DFT results

* YSc2Al3N6 [P2/m]: optB88-vdW (remark: doubtful: it includes the strain energy of another functional's geometry) excess enthalpy over a mechanical mixture of P2/m YSc5N6 and P2/m YAl5N6 143.2 meV atom⁻¹
* PbSn3S4 [Pm], Br substituting for S (site 3 of 4), 1 in 16: r²SCAN+SOC (remark: doubtful: it includes the strain energy of another functional's geometry) energy of substitution 0.33 eV
* monoclinic ReW3S2Se6 [Pm]: r²SCAN+D3(BJ) density of states within about 0.4 eV of the Fermi energy 0.196 states/eV per atom
* wurtz-stannite Cu2MgSiS4, Pd_{Si}, 1 in 4: HSE06 unit cell dimension a 7.577 Å, b lattice parameter 6.408 Å, c-axis length 6.251 Å, average of the 4 shortest interatomic distances from the doping site 2.310 Å, relative change in volume per atom -0.059 %
* rhombohedral Zn2Cd2S3Se [R3m], (11-20)-oriented surface, 6.0 Å film: r2SCAN calculated bandgap energy 2.29 eV
* monoclinic GaPbF5 [C2/c]: PBEsol Pb–neighbour distance averaged over the 7 closest atoms 2.490 Å
* Ga8P2As3Sb3 [Pm], neutral As-on-Ga antisite (site 6 of 8), 32-atom cell: r2SCAN avg. 1NN radial relaxation around the defect (+ outward, − inward) 0.113 Å, largest host-atom relaxation distance 0.259 Å
* trigonal Zn2MgO3 [P-3m1]: HSE12 calculated min. direct gap 4.285 eV; vs lab value: Zn2MgO3 (alloy, P63mc): band gap 3.99 eV (film, optical transmission)
* Cu2Ti3O8 [C2/m], Nb substituting for Ti (site 1 of 2), 1 in 6: r2SCAN (remark: not the ground state) unit cell dimension a 9.674 Å, b lattice parameter 5.864 Å, c-axis length 5.142 Å, average of the 6 shortest interatomic distances from the doping site 1.991 Å, relative change in volume per atom 1.917 %
* tetragonal TaSc8 [I4/mmm], neutral V_{Sc} (next to 11 Sc and 1 Ta), 27-atom cell: HSE12s density of states within about 0.4 eV of the Fermi energy 1.045 states/eV per atom
* Zr3GaN [Cmcm], (110) surface, 9.7 Å film: HSE06 density of states within about 0.2 eV of the Fermi energy 0.565 states/eV per atom
* monoclinic PtZr2Ge [P2_1/m], (100)-oriented surface, 10.2 Å film: HISS (remark: doubtful: it includes the strain energy of another functional's geometry) surface energy per unit area 1.86 J/m²
* CuAsTe3 [Cmc21], (100) surface, 8.5 Å film: optPBE-vdW ionization potential 4.76 eV
* trigonal MnSrCs2Br6 [P-3m1], neutral V_{Cs}, 30-atom cell: PBEsol cell spin magnetic moment 14 μB, maximum local spin moment 4.223 μB
* Si4As3NO2 [P1]: r2SCAN energy at which optical absorption first reaches 10 per micrometre 2.758 eV, R(589 nm) 26.34 %, refractive index at a wavelength of 589 nm 3.107, k at 589 nm 0.053, refractive index at a wavelength of 193 nm 1.920, k at 193 nm 1.828
* tetragonal Zn4Pt5W [P4/mmm], (110)-oriented surface, 5.9 Å film: PBEsol surface energy per unit area 2.15 J/m²